First-principles data

* TaHg3 in P-6m2, on the lattice of TaAu3: TM density of states within about 0.2 eV of the Fermi level 0.487 states/eV per atom, mean Fermi velocity 5.295 10⁵ m/s
* Y3ScGa2Se6 in Cm, +1.6% biaxial strain in the (100) plane: r2SCAN longest distance from Ga to its first shell of neighbours 3.456 Å, strain normal to the (100) plane -0.982 %
* CsTlCu2F4 in I222, no. 23: PET-MAD-S 1.6+D3(BJ) (machine-learned potential) lowest optical phonon at the zone centre (negative if imaginary) 29.11 cm⁻¹
* NaAu3GeTe4 in P-43m, no. 215: r2SCAN energy of formation -0.02 eV per atom
* C22H12Se4 in P-1, no. 2: HSE06+D3(BJ) theoretical smallest direct gap 2.361 eV
* YPd5Al4 in P4/mmm, on the lattice of ScPd5Al4: HSE06 (remark: doubtful) density of states within about 0.2 eV of the Fermi level 0.300 states/eV per atom
* NiTa2Cl12 in P-1, no. 2, uniaxial strain ∥ [100]: -2.4%: HSE06 largest spin moment on one atom 1.697 μB
* Cd4HgTe2Se3 in Cm, no. 8, under biaxial strain of +1.5% in the (100) plane: SevenNet-l3i5 (machine-learned potential) volume 33.2 Å³ per atom
* SiTe in Cm, no. 8: LDA volume 29.2 Å³ per atom
* MoIrCo6 in P4/mmm, no. 123: PBEsol density of states within about 0.2 eV of the Fermi level 1.359 states/eV per atom, spin polarisation near the Fermi level 5.76 %, largest spin moment on one atom 1.069 μB, orbital moment of the most magnetic element 0.043 μB
* IrCo4Ni2 in R3m, no. 160, under biaxial strain of -3% in the (0001) plane, other dimensions fixed: r2SCAN mean distance to the nearest neighbour 2.435 Å, shortest distance from Co to its first shell of neighbours 2.418 Å, longest distance from Co to its first shell of neighbours 2.609 Å
* WAlCu in I4mm: r2SCAN+rVV10 density of states within about 0.2 eV of the Fermi level 0.368 states/eV per atom, mean Fermi velocity 5.456 10⁵ m/s
* h-BN, under biaxial strain of -4.5% in the (0001) plane: HSE06@PBE theoretical smallest direct gap 5.216 eV [observed: BN (hexagonal layered, P63/mmc): smallest direct gap 6.36 eV (film, 300 K, photocurrent excitation spectroscopy)]
* CsCl-type VRu: vdW-DF-cx theoretical band gap 0.00 eV [observed: band gap 0 eV (CsCl type, a metal, no gap)]
* TiSiC2 in P63mc, -0.75% uniaxial strain along [11-20]: PBEsol hole mass (harmonic mean over directions) 1.497 m_e
* Nb5Si3 in I4/mcm, no. 140, under biaxial strain of -3.6% in the (110) plane, other dimensions fixed: PBEsol density of states within about 0.4 eV of the Fermi level 0.410 states/eV per atom, energy relative to the unstrained cell 69.01 meV/atom, mean in-plane stress, positive in tension -21.11 GPa